Computed values

## MnCo3Ga4 in P4/mmm
MS2 results
remark: doubtful
heat of formation: -0.29 eV/atom

## CaNiSnGe2 in I4mm
WC results
electronic density of states near the Fermi level (within about 0.4 eV): 0.357 states/eV per atom

## L12 PtCo3
DFT-r2SCAN results
net magnetization: 1.57 Bohr magnetons per atom

## HfTiFe3As2 in R3m, superlattice period 2 + 2
DFT-HSE06 results
ρ: 9.705 g/cm³
mean NN distance: 2.432 angstrom
a-axis lattice constant: 4.037 angstrom
c-axis lattice parameter: 39.54 angstrom
avg. distance from Ti to its 11 NNs: 2.619 angstrom
avg. distance from Hf to its 11 NNs: 2.675 angstrom

## PdCuTe4 in P2/m
SevenNet-0 (machine-learned potential) results
heat of formation: -0.22 eV/atom

## W2IrPt in Pmm2, superlattice period 1 + 1
SevenNet-0 (machine-learned potential) results
Debye temperature ΘD from the average sound velocity: 254.2 K

## MgIrRuCoC in Pmmm, 1 + 1 superlattice
HSE03 results
electronic density of states near the Fermi level (within about 0.4 eV): 0.391 states/eV per atom

## Sc2AsBi in R-3m
r²SCAN+rVV10 results
electronic density of states near the Fermi level (within about 0.4 eV): 0.223 states/eV per atom

## ZrNiAuSi2 in I-4m2
DFT (LDA) results
electronic density of states near the Fermi level (within about 0.4 eV): 0.388 states/eV per atom

## NbNi in Pmma
DFT-r2SCAN results
ρ: 8.968 g/cm³
mean NN distance: 2.619 angstrom
a-axis lattice constant: 4.372 angstrom
unit-cell edge length b: 2.692 angstrom
c-axis lattice parameter: 4.769 angstrom
avg. distance from Ni to its 12 NNs: 2.696 angstrom

## MoCrNi in Imma
PET-OMat-S (machine-learned potential) results
heat of formation: 0.05 eV/atom

## LaYIr2AlGa2 in Cm, superlattice period 2 + 2
DFT-r2SCAN results
avg. NN distance (La): 2.942 angstrom
avg. NN distance (Y): 2.971 angstrom

## LaFeAl3 in Pm-3m
AM05 results
calculated energy band gap: 0.00 eV

## IrIn4 in Fmmm
DFT-HSE06 results
electronic density of states near the Fermi level (within about 0.4 eV): 0.491 states/eV per atom

## TaSi2 in I4/mmm
MACE-MPA-0 (machine-learned potential) results
volume: 14.6 Å³/atom
experiment: TaSi2 (P6422): volume = 14.47 Å³/atom (diffraction)

## Ta4MoWFe2 in P4/mmm, 1 + 1 superlattice
DFT-PBEsol results
electronic density of states near the Fermi level (within about 0.4 eV): 0.726 states/eV per atom
spin polarization P close to the Fermi level: 16.65 %
highest spin moment of any atom: 0.877 μ_B
orbital moment of the most magnetic element: 0.057 μ_B
VRH shear modulus G: 83.36 GPa
aggregate Young's modulus Y (VRH): 224.4 GPa

## Os2MnCoSn8 in P422, superlattice period 1 + 1
MS-PBEl results
net magnetization: 0.28 Bohr magnetons per atom

## InBiTeSe in R3m, 1 + 1 superlattice
PET-OMAD-S+D3(BJ) (machine-learned potential) results
volume: 27.9 Å³/atom

## Ca2AgMg in P2_1/m
r²SCAN+D3(BJ) results
calculated energy band gap: 0.00 eV

## HfVSe2S2 in P-3m1, superlattice period 2 + 2
rVV10+SOC results
net magnetization: 0.19 Bohr magnetons per atom

## CoZnSn in Amm2
rMS-RPBEl results
electronic density of states near the Fermi level (within about 0.4 eV): 0.602 states/eV per atom

## NaTmSe2 in R-3m
rMS-RPBEl results
net magnetization: 0.49 Bohr magnetons per atom

## LaZnAl2Ge in I4mm
PET-OMat-S (machine-learned potential) results
volume: 20.2 Å³/atom

## BaZnBiH in P3m1
RPA@r²SCAN results
heat of formation: -0.69 eV/atom